When Li2PbGeS4 [I-42m] is calculated with r2SCAN0, the enthalpy of formation is -1.0 eV atom⁻¹.

In experiments on Ag2GeS3 (Cmc21), the volume is 22.06 Å³/atom (diffraction). We ran vdW-DF3-opt2 on Ag2GeS3 [Cmc2_1] and found that its volume is 22 Å³ per atom.

When RbFeMo2O8 [P-3m1] is calculated with revPBE, the theoretical min. direct gap is 1.31 eV.

Experiment gives HgIn2Te4 (I-42m) an electronic permittivity of 8.57 (defect stannite, single crystal, in the basal plane, 300 K, infrared reflectivity). When HgIn2Te4 [I-42m] is calculated with DFT (r2SCAN), the high-frequency dielectric constant ε∞ is 9.58.

As measured, CsSmCdSe3 (Cmcm) has a band gap of 2.45 eV (single crystal, (001) face). We ran G0W0@HSE06 on CsSmCdSe3 [Cmcm] (r2SCAN+rVV10 optimized structure) (remark: 4f levels left out) and found that its theoretical electronic band gap is 3.8 eV.

In the lab, Ba (Im-3m) shows a longitudinal speed of sound of 2080 m/s, or 2.08 km/s (295 K), a transverse speed of sound of 1160 m/s (W type (bcc)) and a Debye temperature of 110 K (bcc). When bcc Ba is calculated with r2SCAN+D4, the P-wave velocity is 2.16 km/s, the speed of sound (shear) is 1.30 km/s and the TD is 105 K.

We ran revTPSS on Th3P4-type Hf3N4 and found that its enthalpy of formation is -1.7 eV atom⁻¹.

When CsBa2SnS4Cl [P2_1/c] is calculated with r2SCANh, the a-axis length is 10.026 Å, the lattice parameter b is 8.893 Å, the unit-cell edge length c is 12.668 Å and the interaxial angle β is 90.88 °.